Computed values

We ran PET-MAD-S 1.6 (machine-learned potential) on GaAlNAs (space group P3m1) (biaxially strained by -0.8% in the (0001) plane) and found that its atomic volume is 15.9 Å³ per atom.
When TiMn2 Laves phase (biaxially strained by -2% in the (0001) plane) is calculated with PBE, the atomic volume is 12.3 Å³ per atom. Measurements on unstrained TiMn2 (P63/mmc) find a volume of 13.38 Å³/atom (diffraction).